DFT results

Within r2SCAN+DMFT at 600 K with a fixed double counting, W2Co21B6 in Fm-3m, cubic (double counting: fixed, kelvin: 600) is found to have a magnetic-ion PDOS normalized to the total DOS at the poorer DMFT gap edge (0 when the gap is absent or determined by a wide band) of 0.00 %.

The (123) surface of Ca3Pd2Al9 in Immm was studied in r2SCAN+rVV10, where its surface energy equals 1.2 J m-2.

HoSbTe3 in R-3m, rhombohedral was studied in r2SCAN+rVV10, where its shear elastic modulus equals 17 GPa and its Young's modulus equals 43 GPa.

Experiment gives LaRh3B2 (P6/mmm) a volume of 13.63 Å³/atom (diffraction). LaRh3B2 in P6/mmm was studied in r2SCAN, where its volume per atom equals 14 Å³ per atom.

Within HSE06 with spin-orbit coupling where it matters, averaged at 300 K, over all directions, RbMgP in P4/nmm, tetragonal (carriers: holes) is found to have an average hole effective mass (HSE06) of 1.05 m₀.

Within r2SCAN, a (111)-oriented hafnium dioxide surface in Pbcn, orthorhombic is found to have an IP of 7.0 eV.

The (20-1) surface of InGa2Te3 in C2/m was studied in r2SCAN+rVV10, where its electron affinity (semilocal DFT) equals 3.81 eV and its E_vac − E_VBM (semilocal DFT) equals 5.08 eV.

Within r2SCAN, LuGa(BO3)2 in R-3, rhombohedral is found to have a ρ of 6.11 g/cm^3, an E_compound − E_competing phases of 4 meV/atom and a cohesive energy of 6.49 eV per atom.

Ru2Pt in I4/mmm, tetragonal was studied in r2SCAN+rVV10, where its compression modulus equals 318 GPa.

SiSe in Cmc21 was studied in the study of doping limits (r2SCAN+rVV10, against HSE06's band edges), where its n-type Fermi-level limit below EC equals -0.31 eV and its p-type doping limit above the VBM equals -1.33 eV.

Within r2SCAN, a (001)-oriented Ba4Sn11OsO16 surface in P1, triclinic is found to have a surface energy of 0.3 J m-2.

Within r2SCAN, the (110) surface of ZrNb2Tc in Immm is found to have a surface energy of 2.5 J m-2.

β-V2N in P-31m was studied in PBEsol, where its shear elastic modulus equals 157 GPa and its Young's modulus equals 399 GPa.

MoO(PO4) in P4/n, tetragonal was studied in r2SCAN+U+rVV10 (remark: the magnetic order is undecided), where its net magnetization equals 0.1 Bohr magnetons per atom.

a (131)-oriented Pt4Si surface in Cmmm, orthorhombic (sites: 2) was studied in the study of adsorption in the RPA (on RPBE's orbitals and structures), where its RPA energy of CO bound to a single surface atom minus that at its lowest-energy other site equals 0.13 eV.

YMoN3 in C2/c, monoclinic was studied in HSE06, where its volume per atom equals 15 Å³ per atom.